DFT results

crystal, symmetry, case, functional, remark, result, observed
hexagonal close-packed iridium, -, under biaxial strain of -2% in the (0001) plane, LDA, doubtful, avg. Fermi velocity vF 6.030 10⁵ m/s, -
L12 PtPd3, "Pm-3m, #221", -, PBE+SOC, doubtful, avg. Fermi velocity vF 2.345 10⁵ m/s, -
EuPdCdCu, F-43m, -, PBEsol, -, avg. Fermi velocity vF 2.446 10⁵ m/s; largest local spin magnetic moment μ_spin 6.441 Bohr magnetons, -
PtBaGe, "P-6m2, #187", -, PBEsol, doubtful, avg. Fermi velocity vF 3.508 10⁵ m/s, -
SnInAg, "Cm, #8", "(010)-plane biaxial strain: +2%, cell clamped out of plane", revPBE, doubtful, avg. Fermi velocity vF 9.645 10⁵ m/s, -
half-Heusler CoNbSb, "F-43m, #216", -, LDA, -, avg. Fermi velocity vF 2.130 10⁵ m/s, -
InPt3, "Pm-3m, #221", constrained to the Pt3Ag lattice, BLYP, -, avg. Fermi velocity vF 3.728 10⁵ m/s; Hill-averaged shear modulus GH 55.98 GPa; E_VRH 153.7 GPa; single-crystal elastic constant C11 250.3 GPa; single-crystal elastic constant C12 177.0 GPa; single-crystal elastic constant C44 74.33 GPa, -
PbHfCSn, "Pmm2, #25", constrained to the PbVCSn lattice, r2SCAN+rVV10, doubtful, avg. Fermi velocity vF 5.170 10⁵ m/s, -
EuSnN2, P3m1, -, PBE, -, avg. Fermi velocity vF 0.856 10⁵ m/s; largest local spin magnetic moment μ_spin 6.341 Bohr magnetons, -
NiAs-type MoN, P63/mmc, -, r2SCAN, doubtful, avg. Fermi velocity vF 3.434 10⁵ m/s, -
TiHfSi2, "Cmmm, #65", -, PBEsol, doubtful, avg. Fermi velocity vF 4.036 10⁵ m/s, -
manganese monotelluride, "P6_3/mmc, #194", under biaxial strain of +3.6% in the (0001) plane, PBEsol, -, avg. Fermi velocity vF 3.099 10⁵ m/s; largest local spin magnetic moment μ_spin 3.691 Bohr magnetons; strain energy 10.38 meV atom⁻¹; avg. in-plane stress (+ = tension) 2.433 GPa, "MnTe (P63/mmc): ordered moment = 4.62 μB (for Mn, at 2 K, by neutron diffraction, on a single crystal)"
InS, P63mc, -, revPBE, -, avg. Fermi velocity vF 3.922 10⁵ m/s, -
B2 MoW, -, -, SCAN, doubtful, avg. Fermi velocity vF 6.327 10⁵ m/s, -
LaAu3, "Fm-3m, #225", constrained to the Mg3La lattice, PBEsol+SOC, -, avg. Fermi velocity vF 7.082 10⁵ m/s, -
ZrRuN2, P-6m2, -, TPSS, doubtful, avg. Fermi velocity vF 2.696 10⁵ m/s, -
In2CO, "P4/mmm, #123", under biaxial strain of -1% in the (001) plane, PBE, -, avg. Fermi velocity vF 8.135 10⁵ m/s; strain energy 2.141 meV atom⁻¹; avg. in-plane stress (+ = tension) -2.371 GPa, -
CuAl2, "P4/mmm, #123", -, AM05, doubtful, avg. Fermi velocity vF 10.24 10⁵ m/s, -
L12 Pd3Fe, "Pm-3m, #221", -, PBE, -, avg. Fermi velocity vF 2.754 10⁵ m/s; spin polarization near EF -52.37 %; Hill-averaged shear modulus GH 67.52 GPa; E_VRH 178.7 GPa; single-crystal elastic constant C11 224.6 GPa; single-crystal elastic constant C12 141.2 GPa, "C11 = 206 GPa (L12 ordered (Cu3Au type), 80 K)"
IrPd, "R-3m, #166", under biaxial strain of +2.4% in the (0001) plane, PBE, -, avg. Fermi velocity vF 3.874 10⁵ m/s; strain energy 24.85 meV atom⁻¹; avg. in-plane stress (+ = tension) 10.62 GPa, -
B2 FeCo, -, -, r2SCAN, doubtful, avg. Fermi velocity vF 6.549 10⁵ m/s, -
HfWCSi, "R3m, #160", -, PBEsol, -, avg. Fermi velocity vF 3.899 10⁵ m/s, -
SnSbCl, "P3m1, #156", -, SCAN, -, avg. Fermi velocity vF 3.157 10⁵ m/s, -
Pt2Ir, "Immm, #71", under biaxial strain of +3% in the (001) plane, PBE, -, avg. Fermi velocity vF 3.374 10⁵ m/s; strain energy 35.72 meV atom⁻¹; avg. in-plane stress (+ = tension) 12.58 GPa, -
face-centered cubic elemental tin, -, -, r2SCAN+rVV10, doubtful, avg. Fermi velocity vF 15.73 10⁵ m/s, -
Zr2Au, "I4/mmm, #139", constrained to the CuZr2 lattice, r2SCAN, -, avg. Fermi velocity vF 4.915 10⁵ m/s, -
Pt2SbAs, "P-6m2, #187", under biaxial strain of -1% in the (0001) plane, PBEsol, doubtful, avg. Fermi velocity vF 6.549 10⁵ m/s; strain energy 2.685 meV atom⁻¹, -
AlScAs2, "P4/mmm, #123", -, LDA, -, avg. Fermi velocity vF 6.045 10⁵ m/s; Hill-averaged shear modulus GH 48.34 GPa; E_VRH 123.1 GPa; single-crystal elastic constant C11 166.3 GPa; single-crystal elastic constant C12 72.97 GPa; single-crystal elastic constant C13 40.23 GPa, -
B2 AlIr, -, -, r2SCAN, -, avg. Fermi velocity vF 5.047 10⁵ m/s; Drude plasma energy ħω_p averaged over directions 4.317 eV; direction-averaged ρλ 24.48 10⁻¹⁶ Ω m², -
B2 AgLi, -, -, PBE, doubtful, avg. Fermi velocity vF 8.762 10⁵ m/s, -
BaAs2, "P6/mmm, #191", -, LAK, doubtful, avg. Fermi velocity vF 4.520 10⁵ m/s, -
VLiOS, "P3m1, #156", -, LDA, -, avg. Fermi velocity vF 2.488 10⁵ m/s, -